DFT results

tetragonal Mg₆PtAg (#139) / HISS+SOC / volume: 19.4 A^3/atom
InGa2AlSbAs3 (Amm2) / PET-MAD-S 1.6 (machine-learned potential) / volume: 25.7 A^3/atom
rhombohedral TaMo₆ (#166) / LDA / volume: 15.4 A^3/atom
tetragonal NbAu₃ (#129) / PBEsol / volume: 17.3 A^3/atom
AuInSTe (Cc) / r2SCAN (remark: doubtful: two programs disagree under PBEsol) / volume: 29.7 A^3/atom
In4GaP3Sb2 (R3m) / HSE06 / volume: 28.2 A^3/atom
tetragonal VMo₅Al₂ (#115) / PBEsol / volume: 14.6 A^3/atom
hexagonal TaRu₇ (#187) / WC / volume: 14.0 A^3/atom
orthorhombic ordered Sc₀.₂₅Ga₀.₅Al₀.₂₅N (#38), +0.75% uniaxial strain along [100] / r2SCAN / volume: 12.0 A^3/atom
trigonal In₂Al₂PBi₃ (#156) / r2SCAN / volume: 32.0 A^3/atom
hexagonal Ba₃Pb₃Sr₂Ta₄O₁₈ (#174) / PBEsol / volume: 16.0 A^3/atom
CsSnGaF6 (P1), -1.2% uniaxial strain along [001] / SG4 / volume: 18.6 A^3/atom
tetragonal Ca₂LaSc (#99) / HISS / volume: 38.2 A^3/atom
trigonal potassium sulphite (K₂SO₃) (#164) / SevenNet-0 (machine-learned potential) / volume: 18.7 A^3/atom
wurtzite magnesium telluride (#186) / mBEEF / volume: 33.8 A^3/atom; vs expt.: volume = 32.42 Å³/atom (diffraction)
trigonal GaAl₂BSb₄ (#156) / r2SCAN-L / volume: 26.5 A^3/atom
monoclinic NbRu₂Pt (#12) / PBEsol / volume: 14.5 A^3/atom
monoclinic ZnAl₂GeN₄ (#6) / HSE06 / volume: 10.9 A^3/atom
GaAl2P3 (P3m1), at 8 GPa / MS0 / volume: 19.0 A^3/atom
orthorhombic copper germanium selenide, -0.5% biaxial strain in the (001) plane / HSE06 / volume: 21.8 A^3/atom; vs expt.: unstrained Cu2GeSe3 (Cc): volume = 21.48 Å³/atom (293 K, diffraction)
monoclinic NaAl₂S₃I (#8) / mBEEF (remark: doubtful: the cell may not be fully relaxed) / volume: 26.6 A^3/atom
ZrPtGe (P63mc) / PBEsol / volume: 17.5 A^3/atom; vs expt.: ZrPtGe (Pnma): volume = 16.91 Å³/atom (295 K, diffraction)
tetragonal MnRh₂Al₃ (#123) / SevenNet-0 (machine-learned potential) / volume: 13.5 A^3/atom
tetragonal Hf₃CN₂ (#139) / r2SCAN / volume: 11.9 A^3/atom